the Ga-Al compound GaAl (R-3m) was studied in DFT (PBE) (remark: doubtful: it includes the strain energy of another functional's geometry), where its heat of formation equals 0.04 eV atom⁻¹. Within DFT (PBE), Rb4MnBi2 (C2221) is found to have a V/N of 48.4 Å3/atom. the vanadium tantalum oxide VTaO4 (Cmmm) was studied in HSE03, where its largest on-site spin moment equals 1.514 μB. Within PET-MAD-S 1.6 (machine-learned potential), the zirconium titanium carbide Zr2TiC3 (I4/mmm) is found to have a V/N of 12.3 Å3/atom. In the lab, Pd (Fm-3m) shows a shear modulus of 44.1 GPa (polycrystal, 293 K), a Young's modulus of 112 GPa (fcc, 298 K), a C11 of 234 GPa and a C12 of 176 GPa (cubic, single crystal, 298 K, adiabatic). palladium (Fm-3m) was studied in DFT (PBE), where its near-Fermi-level density of states (DOS, window half-width ≈ 0.2 eV) equals 2.243 states/eV per atom, its average vF equals 2.750 10⁵ m/s, its Hill-averaged shear modulus GH equals 45.71 GPa, its Young's modulus (Voigt–Reuss–Hill average) equals 125.8 GPa, its second-order elastic constant C11 equals 201.8 GPa and its second-order elastic constant C12 equals 152.7 GPa. A sheet of HfSSe was studied in hybrid DFT (HSE06), where its valence band maximum below the vacuum level equals 6.35 eV. In the lab, unstrained MoWSe4 (alloy, P63/mmc) shows a smallest direct gap of 1.6 eV (80 K, reflectance). the molybdenum tungsten selenide MoWSe4 (P-3m1) (under uniaxial strain of +2.4% in the [11-20] direction) was studied in HSE06@PBE, where its calculated smallest valence-to-conduction band gap at the same k-point equals 1.854 eV. Within DFT (PBE), GaHfN2F (P-6m2) is found to have a V/N of 12.5 Å3/atom. Within DFT (r2SCAN), the lead zirconium tin oxide Pb3ZrSn2O9 (P4mm) is found to have a calculated smallest valence-to-conduction band gap at the same k-point of 3.107 eV. Within PBE+D3(BJ), In6SbAs5 (P3m1) (uniaxial [0001] strain of -3%, laterally clamped) is found to have a strain energy Es of 8.113 meV per atom and a tension-positive uniaxial stress of -2.962 GPa. Pd2RuPtSi8 (Pmm2) (on the lattice of Co2RuPtSi8) was studied in revPBE, where its near-Fermi-level density of states (DOS, window half-width ≈ 0.4 eV) equals 0.185 states/eV per atom. In the lab, AlP (F-43m) shows a smallest direct gap of 3.6 eV (298 K, at zone centre). Within DFT (PBE), wurtzite AlP (P63mc) is found to have a calculated smallest valence-to-conduction band gap at the same k-point of 2.410 eV.